DFT results

According to r2SCAN+rVV10, TiVGa6 [P4/mmm, no. 123] (remark: the magnetic order is undecided) has a highest magnetic moment on any atom of 0.16 μ_B, a saturation magnetisation μ_0M_s of 0.01 T, a modulus of the electron spin polarization P(E_F) of 1 % and a lowest energy among non-FM spin configurations, referenced to FM of -1 meV per magnetic atom.
According to r2SCAN, CrRu11AlGe11 [P3] (remark: the magnetic order is undecided) has a highest magnetic moment on any atom of 2.83 μ_B, a saturation magnetisation μ_0M_s of 0.10 T and a lowest energy among non-FM spin configurations, referenced to FM of -3 meV per magnetic atom.
According to r2SCAN, YNp2 [Cmmm, no. 65] has a highest magnetic moment on any atom of 3.70 μ_B, a saturation magnetisation μ_0M_s of 0.00 T, a modulus of the electron spin polarization P(E_F) of 0.00 % and a lowest energy among non-FM spin configurations, referenced to FM of -97.5 meV per magnetic atom.
According to r2SCAN+U, Mn8WSi15O40 [P-1, no. 2] (remark: the magnetic order is undecided) has a highest magnetic moment on any atom of 4.19 μ_B, a saturation magnetisation μ_0M_s of 0.40 T and a lowest energy among non-FM spin configurations, referenced to FM of -4 meV per magnetic atom.
According to r2SCAN, Sr2NiO4 [I4/mmm, no. 139] (remark: the magnetic order is undecided) has a highest magnetic moment on any atom of 0.52 μ_B, a saturation magnetisation μ_0M_s of 0.08 T, a modulus of the electron spin polarization P(E_F) of 76 % and a lowest energy among non-FM spin configurations, referenced to FM of 1 meV per magnetic atom.
According to r2SCAN, Cu3Ti3O8 [R-3m, no. 166] (remark: the magnetic order is undecided) has a highest magnetic moment on any atom of 0.25 μ_B, a saturation magnetisation μ_0M_s of 0.07 T, a modulus of the electron spin polarization P(E_F) of 100 % and a lowest energy among non-FM spin configurations, referenced to FM of 1 meV per magnetic atom.
At the r2SCAN+rVV10 level, LiAg7Hg3Sn4TcTe8Se8 [P1, no. 1] shows a highest magnetic moment on any atom of 3.13 μ_B, a saturation magnetisation μ_0M_s of 0.00 T and a lowest energy among non-FM spin configurations, referenced to FM of -26 meV per magnetic atom.
At the r2SCAN level, SrCa14Eu(O2)16 [Cm, no. 8] (remark: the magnetic order is undecided) shows a highest magnetic moment on any atom of 6.62 μ_B, a saturation magnetisation μ_0M_s of 0.14 T and a lowest energy among non-FM spin configurations, referenced to FM of 0.0 meV per magnetic atom.
According to r2SCAN+U, Mn35Sb2O40 [P-1] has a highest magnetic moment on any atom of 4.21 μ_B, a saturation magnetisation μ_0M_s of 0.20 T and a lowest energy among non-FM spin configurations, referenced to FM of -72 meV per magnetic atom.
At the r2SCAN level, RbBa2Sr2BiCu2O8 [P-1] shows a highest magnetic moment on any atom of 0.43 μ_B, a saturation magnetisation μ_0M_s of 0.00 T and a lowest energy among non-FM spin configurations, referenced to FM of -58 meV per magnetic atom.
At the r2SCAN+U level, Ni5Co3O8 [Im-3m, no. 229] shows a highest magnetic moment on any atom of 2.57 μ_B, a saturation magnetisation μ_0M_s of 0.00 T and a lowest energy among non-FM spin configurations, referenced to FM of -91 meV per magnetic atom.
In experiments on YMn2Si2 (I4/mmm), the ordered moment is 2.4 μB (for Mn, 80 K, neutron powder diffraction). At the SCAN level, YMn2Si2 [I4/mmm, no. 139] shows a highest magnetic moment on any atom of 2.31 μ_B, a saturation magnetisation μ_0M_s of 0.00 T, a modulus of the electron spin polarization P(E_F) of 0.00 % and a lowest energy among non-FM spin configurations, referenced to FM of -29 meV per magnetic atom.
According to r2SCAN, BaRhSi [P4/nmm] (remark: the magnetic order is undecided) has a highest magnetic moment on any atom of 0.05 μ_B, a saturation magnetisation μ_0M_s of 0.05 T and a modulus of the electron spin polarization P(E_F) of 49 %.
At the r2SCAN+U+rVV10 level, Na2Fe3O6 [P-1, no. 2] shows a highest magnetic moment on any atom of 3.96 μ_B, a saturation magnetisation μ_0M_s of 0.00 T and a lowest energy among non-FM spin configurations, referenced to FM of -33.3 meV per magnetic atom.
According to r2SCAN, Ag2TiAl [P2/m] has a highest magnetic moment on any atom of 0.72 μ_B, a saturation magnetisation μ_0M_s of 0.00 T, a modulus of the electron spin polarization P(E_F) of 0.00 % and a lowest energy among non-FM spin configurations, referenced to FM of -18 meV per magnetic atom.
Experiment gives Fe3Sn (P63/mmc) an ordered moment of 2.27 μB (single crystal, for Fe, 2 K, SQUID saturation magnetisation per Fe) and a saturation magnetisation of 1.48 T (300 K). According to r2SCAN, Fe3Sn [Pm-3m, no. 221] has a highest magnetic moment on any atom of 2.81 μ_B, a saturation magnetisation μ_0M_s of 1.65 T and a modulus of the electron spin polarization P(E_F) of 14 %.